At the GGA-PBEsol level, rhombohedral InZn2 (R-3m, no. 166) shows a volume of 20.1 Å³ per atom. According to r²SCAN, rhombohedral HgZn4Te5 (R3m, no. 160) (at 1.5 GPa) has a volume of 29.0 Å³ per atom. At the SCAN level, ScPtAs (F-43m) shows a volume of 18.8 Å³ per atom. According to optB86b-vdW, cubic HfRuFeAl (F-43m, no. 216) has a volume of 14.4 Å³ per atom. According to rMS-RPBEl, monoclinic ZrTi3Si4 (Pm, no. 6) has a volume of 15.7 Å³ per atom. At the r²SCAN level, Fe3PbGe2 (P-6m2) shows a volume of 16.8 Å³ per atom. At the r²SCAN+D4 level, SbAsBi6 (R3m) shows a volume of 34.0 Å³ per atom. According to Stillinger-Weber (force field), wurtzite ZnSe (P63mc) (+2% uniaxial strain along [1-100]) has a volume of 22.9 Å³ per atom. Experiment gives unstrained ZnSe (P63mc) a volume of 22.39 Å³/atom (diffraction). At the PET-OMat-S (machine-learned potential) level, Cs2TeO4 (I4/mmm) shows a volume of 19.2 Å³ per atom. According to optB88-vdW, cubic NbRu2Ge (Fm-3m, no. 225) has a volume of 15.1 Å³ per atom. At the GGA-PBEsol level, AuCuCoSn (P3m1) (at 5 GPa) shows a volume of 16.0 Å³ per atom. According to LDA, tetragonal Ca3PbS4 (P4/mmm, no. 123) has a volume of 22.7 Å³ per atom. At the MACE-MPA-0 (machine-learned potential) level, orthorhombic TiRu2RhAl2 (Cmmm, no. 65) (+1.2% uniaxial deformation along [010]) shows a volume of 14.0 Å³ per atom. At the GGA-PBEsol level, orthorhombic cesium nitrate (CsNO3) (Pmmn, no. 59) (-1% (100) biaxial strain) shows a volume of 17.1 Å³ per atom. In the lab, unstrained CsNO3 (P31) shows a volume of 17.70 Å³/atom (diffraction). At the GGA-PBEsol level, L10 MnNi (remark: doubtful: it relaxed to a cell whose proportions differ from the given one's by over 8%) shows a volume of 11.0 Å³ per atom. As measured, it has a volume of 11.89 Å³/atom (diffraction). At the GGA-PBEsol level, orthorhombic Ti3SeS (Cmcm, no. 63) shows a volume of 17.2 Å³ per atom. At the r²SCAN level, Ba2ScBiO6 (R-3) (+2% biaxial strain in the (0001) plane) shows a volume of 15.2 Å³ per atom. At the SevenNet-l3i5 (machine-learned potential) level, CaRuAs (P-6m2) shows a volume of 21.4 Å³ per atom. According to PET-OMAD-S (machine-learned potential), Ca2Zn2SeS3 (C2) has a volume of 22.2 Å³ per atom. According to PET-OMAD-S+D3(BJ) (machine-learned potential), monoclinic Ba3Sr3SSe3Te2 (Cm, no. 8) has a volume of 32.5 Å³ per atom. At the r²SCAN level, Ba2GaSbO6 (Fm-3m) shows a volume of 13.1 Å³ per atom. According to B3LYP, orthorhombic CN (Pnnm, no. 58) (-1% uniaxial deformation along [010]) has a volume of 6.2 Å³ per atom. According to GGA-PBEsol, Al3As2Sb (P3m1) has a volume of 25.0 Å³ per atom. At the r²SCAN level, tetragonal TiGeO4 (I-4m2, no. 119) shows a volume of 11.0 Å³ per atom. According to rev-vdW-DF2, Sc3TlC (Pm-3m) has a volume of 18.6 Å³ per atom. At the r²SCAN level, orthorhombic Ti3Hf (Amm2, no. 38) shows a volume of 18.6 Å³ per atom. According to PET-OMAD-S (machine-learned potential), rhombohedral NaScSe2 (R-3m, no. 166) has a volume of 22.5 Å³ per atom. According to GFN1-xTB (tight binding), SnSi7 (Cm) (+0.8% biaxial strain in the (001) plane) has a volume of 23.2 Å³ per atom. According to HSE, rhombohedral CdLaAg2 (R-3m, no. 166) has a volume of 24.1 Å³ per atom. According to r²SCAN, scheelite-type lutetium orthovanadate (I4_1/a, no. 88) has a volume of 11.4 Å³ per atom. Experiment gives LuVO4 (I41/amd) a volume of 12.80 Å³/atom (298 K, diffraction). At the r²SCAN+D3(BJ) level, fcc iridium shows a volume of 14.1 Å³ per atom. Measurements on it find a volume of 14.15 Å³/atom (diffraction). At the LDA level, monoclinic Rb2YScSe3S (Pm, no. 6) shows a volume of 26.4 Å³ per atom.